DFT results

ZrRu3C (zirconium ruthenium carbide) [Pm-3m, #221] by LDA => density of electronic states g(E) within roughly 0.4 eV on either side of the Fermi level 0.354 states/eV per atom
MgZnTe2 (magnesium zinc telluride) [P-4m2, #115] by GGA-PBEsol => orientationally averaged effective hole mass (harmonic average) 0.281 m_e
Ni-Pd compound NiPd [P4/nmm, #129], 4 + 4 superlattice by GGA-PBE => volume per atom 13.2 Å³/atom
As1 Ga2 P1 [P-4m2, #115], 3 + 3 superlattice by GFN1-xTB (tight binding) => θD from the mean sound velocity 315.2 K
Y-Ag-Mg-Sn compound Y2Ag2MgSn [P3m1, #156], 2 + 2 superlattice by PET-MAD-S 1.6 (machine-learned potential) => volume per atom 23.5 Å³/atom
Sc-Nb-Ru compound ScNbRu2 [Fm-3m, #225] by GGA-PBEsol => calculated density 9.073 g/cm^3, nearest-neighbor distance averaged over all atoms 2.724 Å, lattice parameter along the a axis 6.290 Å, mean bond length at the Nb site for 8-fold coordination 2.724 Å
HfPdCdZn [Pmmm] by rSCAN => computed electronic band gap 0.00 eV
Y-Mn-Co compound YMnCo [Imma, #74] by MACE-MPA-0 (machine-learned potential) => volume per atom 16.3 Å³/atom
Ge2 O8 Si1 Sn1 [P1, #1], 1 + 1 superlattice by MACE-MPA-0+D3(BJ) (machine-learned potential) => θD from the mean sound velocity 308.9 K
PdNiGeSi [Pm] by vdW-DF-C09 => density of electronic states g(E) within roughly 0.4 eV on either side of the Fermi level 0.277 states/eV per atom
MgSc2O4 (magnesium scandium oxide) [I4/mmm, #139] by MACE-MPA-0 (machine-learned potential) => formation energy per atom -2.99 eV/atom
Al1 La1 Lu1 O6 Y1 [R3, #146], 2 + 2 superlattice by SevenNet-0 (machine-learned potential) => formation energy per atom -3.32 eV/atom
GaBiSb2Se6 [P1], 1 + 1 superlattice by GLLB-SC => orientationally averaged effective hole mass (harmonic average) 1.079 m_e
B1 barium selenide by GGA-PBE => effective mass of electrons 0.41 m_e
C1 Hf4 N1 [P-421m, #113], 2 + 2 superlattice by GGA-PBE => volume per atom 15.9 Å³/atom
Ni2 S1 Se1 [P-6m2, #187], 3 + 3 superlattice by GGA-PBE => density of electronic states g(E) within roughly 0.4 eV on either side of the Fermi level 0.755 states/eV per atom
L10 titanium aluminide, 1 + 1 superlattice by PW91 => ρλ along the c-axis 10.40 10⁻¹⁶ Ω m²
vacancy-ordered double perovskite cesium hexachlorostannate(IV) [Fm-3m, #225] by HSE03 => computed electronic band gap 3.70 eV; vs experiment: optical gap 4.39 eV (powder, UV-vis absorption edge)
Bi2Se3, sheet by LDA => formation energy per atom -0.27 eV/atom
InGaS2 (indium gallium sulfide), ultrathin sheet, two layers, turned 180°, S over Ga by HSE => computed electronic band gap 2.40 eV
C1 N1 Ta1 Zr1 [R3m, #160] by GGA-PBE => density of electronic states g(E) within roughly 0.4 eV on either side of the Fermi level 0.300 states/eV per atom
chalcopyrite AgAlSe2 [I-42d] by GGA-PBEsol => formation energy per atom -0.57 eV/atom
MgZnO2 (magnesium zinc oxide) [P-4m2, #115], 3 + 3 superlattice by rigid-ion Morse (force field) => volume per atom 11.9 Å³/atom
TiAlW4 [Cmme], 2 + 2 superlattice by GGA-PBEsol => formation energy per atom -0.01 eV/atom
magnesium metasilicate (MgSiO3) [C2/m, #12] by revPBE (remark: doubtful) => orientationally averaged effective hole mass (harmonic average) 8.486 m_e
In2TeSe, sheet, two layers, parallel, Se over a hollow by PBE+D3(BJ) (remark: doubtful) => EA 4.25 eV
FeHgSb2 [P-3m1] by PET-OMat-S (machine-learned potential) => shear modulus (VRH average) 23.93 GPa, isotropic Young's modulus in the Voigt–Reuss–Hill (VRH) scheme 60.86 GPa, stiffness matrix element C11 82.88 GPa, stiffness matrix element C12 26.64 GPa, stiffness matrix element C13 24.97 GPa, stiffness matrix element C33 80.90 GPa
Ge1 Pd2 Si1 [Pmn21, #31] by GGA-PBE => lattice parameter along the a axis 3.463 Å, unit-cell edge length b 5.823 Å, c lattice constant 6.274 Å, calculated density 8.232 g/cm^3, nearest-neighbor distance averaged over all atoms 2.496 Å, mean bond length at the Pd site for 10-fold coordination 2.733 Å
TaNbN2 (tantalum niobium nitride) [Imm2, #44], 1 + 1 superlattice by SCAN => computed electronic band gap 0.55 eV
Zr2PdPtSi4 (zirconium palladium platinum silicide) [Pm, #6], 1 + 1 superlattice by PET-OMAD-S (machine-learned potential) => formation energy per atom -0.77 eV/atom
Hf2NbWO8 (hafnium niobium tungsten oxide) [P1, #1], 2 + 2 superlattice by GGA-PBE => calculated density 9.392 g/cm^3, nearest-neighbor distance averaged over all atoms 2.073 Å, lattice parameter along the a axis 5.078 Å, unit-cell edge length b 5.352 Å, c lattice constant 10.13 Å, mean bond length at the W site for 7-fold coordination 2.109 Å
metallic rhodium (Rh) by GGA-PBE => calculated density 12.17 g/cm^3, nearest-neighbor distance averaged over all atoms 2.708 Å, lattice parameter along the a axis 3.830 Å, mean bond length at the Rh site for 12-fold coordination 2.708 Å; vs experiment: density 12500 kg/m³ (293 K), a = 3.803 Å (fcc)